First-principles data

| Formula | Space group | Case | Method | Remark | Atomic volume [Å³ per atom] | experiment |
|---|---|---|---|---|---|---|
| Rb2Mg8YLuSb8 | No. 12 | under biaxial strain of -2% in the (001) plane | PET-OMAD-S (machine-learned potential) | - | 28.1 | - |
| WMoS3Se | No. 8 | under biaxial strain of -1.5% in the (100) plane | PBE+D3(BJ) | - | 17.5 | - |
| Zn3Mn | No. 221 | - | DFT-PBEsol | not the ground state | 13.0 | volume 14.38 Å³/atom (diffraction) |
| SrTiO3 | No. 99 | at a pressure of 20 GPa | PET-OMat-S (machine-learned potential) | - | 11.1 | SrTiO3 (Pm-3m) at ambient pressure: volume 11.91 Å³/atom (diffraction) |
| TiTaN2 | No. 123 | - | SevenNet-l3i5 (machine-learned potential) | - | 10.3 | - |
| K6O2BrI | No. 123 | - | PBE+D3(BJ) | - | 28.6 | - |
| Zn2SeTe | No. 156 | at a pressure of 2 GPa | Stillinger-Weber (force field) | - | 25.0 | - |
| LiCd2 | P6/mmm | - | DFT-PBEsol | - | 19.9 | - |
| CdHg4Se5 | R3m | - | DFT-PBE | - | 30.8 | - |
| Ta3CP2 | R32 | - | BLYP | - | 15.3 | - |
| Pb2SSe | No. 123 | - | DFT-PBE | - | 28.5 | - |
| V3CrO8 | No. 65 | under biaxial strain of +1% in the (001) plane | DFT-PBEsol | - | 9.7 | - |
| Ge9Si | No. 119 | - | PET-OMat-S (machine-learned potential) | - | 23.5 | - |
| B2 NiTi | No. 221 | - | DFT-r2SCAN | - | 13.3 | NiTi (P21/m): volume 13.64 Å³/atom (diffraction) |
| Ta3CN2 | No. 12 | +1% uniaxial strain parallel to [100] | DFT-r2SCAN | - | 10.9 | - |
| Zr2CN | No. 123 | -1.5% uniaxial strain parallel to [001] | DFT-PBE | - | 12.4 | - |
| Hg2STe | No. 156 | - | DFT-PBE | - | 32.2 | - |
| Sn3Ge5 | No. 6 | - | vdW-DF-cx | - | 28.2 | - |
| CuAu-ordered InGaSb2 | No. 115 | under biaxial strain of +2% in the (001) plane | PET-OMAD-S+D3(BJ) (machine-learned potential) | - | 30.8 | - |
| Ge3Si3N8 | No. 166 | - | DFT-PBEsol | - | 9.1 | - |
| In2GaAlP4 | No. 160 | - | PET-MAD-S 1.6+D3(BJ) (machine-learned potential) | - | 22.7 | - |
| RuNi3Si8 | No. 12 | at a pressure of 4.5 GPa | GFN1-xTB (tight binding) | - | 14.6 | - |
| Sr2MnPtO6 | No. 123 | - | PET-OMat-S (machine-learned potential) | - | 12.6 | - |
| ZrSiSe | No. 129 | - | DFT (LDA) | - | 17.6 | volume 18.30 Å³/atom (diffraction) |